Dy2Fe5B4 [Fmmm, No. 69]
functional: DFT-r2SCAN
average volume per atom: 12 Å³ per atom

Ti2Pt3 [Cmcm, No. 63]
functional: DFT-r2SCAN
average volume per atom: 16 Å³ per atom

K6Co2O7 [P21/c, No. 14]
functional: r2SCAN+U
average volume per atom: 18 Å³ per atom

HgSb2 [P-3m1, No. 164]
functional: r2SCAN+rVV10
average volume per atom: 29 Å³ per atom

Cr2B [I4/mcm, No. 140]
functional: revTPSS
average volume per atom: 9 Å³ per atom
measured: volume 9.67 Å³/atom (diffraction)

BaCa3La2Sb2O12 [P1, No. 1]
functional: r2SCANh
average volume per atom: 14 Å³ per atom

Pm2AgHg [Fm-3m, No. 225]
functional: r2SCAN+rVV10
average volume per atom: 26 Å³ per atom

ordered TlSe0.5S0.5 [Fmmm, No. 69]
functional: DFT-r2SCAN
average volume per atom: 28 Å³ per atom

monoclinic FeAsO4
functional: r2SCAN+U
average volume per atom: 13 Å³ per atom
measured: volume 12.36 Å³/atom (diffraction)

Sc3TiN4 [R-3m, No. 166]
functional: DFT-r2SCAN
average volume per atom: 11 Å³ per atom

AlTi4N3 MAX phase
functional: r2SCAN+rVV10
average volume per atom: 11 Å³ per atom
measured: volume 11.33 Å³/atom (diffraction)

Zr4TaN4 [I4/m, No. 87]
functional: DFT-r2SCAN
average volume per atom: 13 Å³ per atom

ZrMnFe [Amm2, No. 38]
functional: DFT-r2SCAN
average volume per atom: 16 Å³ per atom

Ge5Te6 [P-3m1, No. 164]
functional: r2SCAN+rVV10
average volume per atom: 27 Å³ per atom

BiMg2InN4 [Pmn21]
functional: DFT-HSE06
average volume per atom: 14 Å³ per atom

Y2HfO5 [Pnma, No. 62]
functional: DFT-r2SCAN
average volume per atom: 12 Å³ per atom

SrGeTeO6 [P312, No. 149]
functional: DFT-r2SCAN
average volume per atom: 14 Å³ per atom
measured: volume 13.34 Å³/atom (diffraction)

Co2(SeO3)F2 [Pnma, No. 62]
functional: r2SCAN+U
average volume per atom: 12 Å³ per atom
measured: volume 12.16 Å³/atom (293 K, diffraction)

Sc3C [C2/m]
functional: DFT-r2SCAN
average volume per atom: 20 Å³ per atom

HfIrCu [Cmcm, No. 63]
functional: DFT-r2SCAN
average volume per atom: 16 Å³ per atom

SnTa2Se4 [Imm2, No. 44]
functional: DFT-r2SCAN
average volume per atom: 24 Å³ per atom

Fe5Co6Ge [Immm, No. 71]
functional: DFT-r2SCAN
average volume per atom: 12 Å³ per atom

Ca3Ag2Ga9 [Immm]
functional: DFT-r2SCAN
average volume per atom: 19 Å³ per atom

Sc2O [P-3m1, No. 164]
functional: DFT-r2SCAN
average volume per atom: 15 Å³ per atom